Calculated properties

At the SevenNet-l3i5 (machine-learned potential) level, ordered NaMnAs₀.₅Sb₀.₅ (space group P4mm) (remark: not the ground state; doubtful: it relaxed to a cell whose proportions differ from the given one's by over 8%) shows an arithmetic mean of the Voigt and Reuss shear moduli of 12.23 GPa, a Young's modulus (Voigt–Reuss–Hill average) of 28.98 GPa, an elastic stiffness coefficient c11 of 57.91 GPa, an elastic stiffness coefficient c12 of 4.63 GPa, an elastic stiffness coefficient c13 of 8.13 GPa and an elastic stiffness coefficient c33 of 12.42 GPa.

According to PET-OMat-S (machine-learned potential), Li₆VPO₈ (space group Pm) has an arithmetic mean of the Voigt and Reuss shear moduli of 39.78 GPa, a Young's modulus (Voigt–Reuss–Hill average) of 99.41 GPa, an ω_max(Γ) of the simulation cell of 978.4 cm-1, a mixing energy relative to Li₃VO₄ and Li₃PO₄ in the Pmn21 structure of 2.140 meV atom⁻¹, a νH of 0.249 and a longitudinal wave speed cL in a polycrystal of 6.897 km/s.

According to GFN1-xTB (tight binding), ordered Al₀.₇₅Ga₀.₂₅P₀.₅As₀.₅ (space group Pm) has an arithmetic mean of the Voigt and Reuss shear moduli of 33.88 GPa, a Young's modulus (Voigt–Reuss–Hill average) of 86.91 GPa, a mixing energy relative to Al₂PAs and Ga₂PAs in the Pmn21 structure of -25.84 meV atom⁻¹, a νH of 0.283, a HV (empirical estimate) of 5.115 GPa and a longitudinal wave speed cL in a polycrystal of 5.699 km/s.

At the r²SCAN level, ordered InP₀.₅As₀.₅ (space group P-4m2) shows an arithmetic mean of the Voigt and Reuss shear moduli of 31.47 GPa, a Young's modulus (Voigt–Reuss–Hill average) of 80.91 GPa, an elastic stiffness coefficient c11 of 111.9 GPa, an elastic stiffness coefficient c12 of 27.54 GPa, an elastic stiffness coefficient c13 of 49.10 GPa and an elastic stiffness coefficient c33 of 90.31 GPa.

At the MACE-MPA-0+D3(BJ) (machine-learned potential) level, InP shows an arithmetic mean of the Voigt and Reuss shear moduli of 28.29 GPa, a Young's modulus (Voigt–Reuss–Hill average) of 75.06 GPa, an elastic stiffness coefficient c11 of 94.73 GPa, an elastic stiffness coefficient c12 of 60.80 GPa, an elastic stiffness coefficient c44 of 39.86 GPa and a νH of 0.327. In experiments on InP (F-43m), the shear modulus is 34 GPa, the Young's modulus is 93.8 GPa (zincblende, isotropic polycrystal average), the C11 is 102.2 GPa (zinc blende, 300 K), the C12 is 56 GPa, the C44 is 46 GPa and the Poisson's ratio is 0.292 (isotropic average of measured elastic constants).

At the PBE level, CsTlSnF₆ (space group P3m1) shows an arithmetic mean of the Voigt and Reuss shear moduli of 5.69 GPa, a Young's modulus (Voigt–Reuss–Hill average) of 13.98 GPa, an ω_max(Γ) of the simulation cell of 522.0 cm-1, a νH of 0.228, a longitudinal wave speed cL in a polycrystal of 1.823 km/s and a transverse wave speed cT in a polycrystalline solid of 1.082 km/s.

At the PET-OMat-S (machine-learned potential) level, Co₃Pt₂Ni₂ (space group I4/mmm) shows an arithmetic mean of the Voigt and Reuss shear moduli of 94.63 GPa, a Young's modulus (Voigt–Reuss–Hill average) of 245.3 GPa, an elastic stiffness coefficient c11 of 355.0 GPa, an elastic stiffness coefficient c12 of 105.6 GPa, an elastic stiffness coefficient c13 of 160.8 GPa and an elastic stiffness coefficient c33 of 249.7 GPa.

According to SevenNet-0 (machine-learned potential), ordered Hf₀.₅Zr₀.₅Mn₂ (space group P6₃mc) has an arithmetic mean of the Voigt and Reuss shear moduli of 22.29 GPa, a Young's modulus (Voigt–Reuss–Hill average) of 64.05 GPa, an ω_max(Γ) of the simulation cell of 222.3 cm-1, a mixing energy relative to ZrMn₂ and HfMn₂ in the P63/mmc structure of -1.409 meV atom⁻¹, a νH of 0.437 and a longitudinal wave speed cL in a polycrystal of 4.586 km/s.